formula & symmetry & system & measured & functional & remark & result \\
\hline
SnEuNAs & P3m1 & - & - & PBE & - & Fermi velocity averaged over the Fermi surface 2.192 10⁵ m/s; largest local spin magnetic moment μ_spin 6.559 μ_B \\
AuBSe2 & P3m1 & (0001) plane strained biaxially by -4.5%, remaining dimensions unchanged & - & PBE+D3(BJ) & - & ⟨dNN⟩ 2.210 Å; smallest first-neighbour distance of boron 1.971 Å; d_max from B to its first coordination shell 1.975 Å \\
β-trimagnesium diarsenide & - & biaxially strained by +2% in the (10-10) plane & unstrained Mg3As2 (Pn-3m): volume = 22.70 Å³/atom (diffraction) & PBE & - & volume 22.1 A^3/atom \\
cadmium germanium diphosphide (CdGeP2) & R3m & - & CdGeP2 (chalcopyrite, I-42d): density = 4.48 g/cm³ & PBE+D3(BJ) & - & density ρ 4.497 g/cm^3; ⟨dNN⟩ 2.362 Å; a-axis lattice constant 4.008 Å; cell parameter along the c axis 19.67 Å; avg. NN distance at the Cd site (3 neighbors) 2.463 Å \\
Co7Fe9 & Pm-3m & uniaxial strain ∥ [110]: -2.4%, transverse dimensions constant & - & PBE & - & near-Fermi-level density of states (DOS, window half-width ≈ 0.4 eV) 0.644 states/eV per atom; spin polarization near EF -44.32 %; largest local spin magnetic moment μ_spin 2.739 μ_B; uniaxial stress σ (positive in tension) -8.986 GPa \\
Ce2NAs & P3m1 & - & - & PBE0 & - & largest local spin magnetic moment μ_spin 0.943 μ_B \\
Sn2NiCu5 & Pmm2 & under uniaxial strain of -1.2% in the [001] direction & - & PET-OMat-S (machine-learned potential) & - & volume 14.1 A^3/atom \\
AlGaS3 & Imma & - & - & optB88-vdW & - & volume 18.6 A^3/atom \\
ordered HfS0.5Se0.5Te & P3m1 & P3m1 ordering, 30% unlike pairs & - & PW91 & doubtful: it includes the strain energy of another functional's geometry & formation energy per atom -1.13 eV per atom \\
Al5P3As2 & R3m & - & - & PBE & - & a-axis lattice constant 3.955 Å; cell parameter along the c axis 48.47 Å; density ρ 2.865 g/cm^3; ⟨dNN⟩ 2.407 Å \\
ordered MgGe0.5Si0.5N2 & Pc & - & - & PBEsol & - & theoretical electronic band gap 3.34 eV \\
scandium orthoaluminate (ScAlO3) & R3c & biaxially strained by +1% in the (0001) plane & - & PBE & - & lattice strain perpendicular to the (0001) planes -0.713 % \\
zinc-blende SiGe & F-43m & at 4 GPa & - & GFN1-xTB (tight binding) & - & Voigt–Reuss–Hill shear modulus 40.39 GPa; Young's modulus E in the Hill approximation 106.7 GPa; elastic stiffness c11 136.5 GPa; elastic stiffness c12 80.14 GPa; elastic stiffness c44 51.42 GPa \\
γ-copper monobromide & - & - & hole mass = 1.4 m_e & PBE+U & - & mh* (harmonic average over directions) 0.599 m0 \\
V6GeSi & Pm-3 & +1% uniaxial strain along [001] & - & PBE & - & volume 13.3 A^3/atom \\
Pb3STe2 & I4/mmm & biaxially strained by -1.6% in the (001) plane & - & LDA & doubtful: the gap is so narrow that the bands may be crossed or inverted & theoretical electronic band gap 0.11 eV \\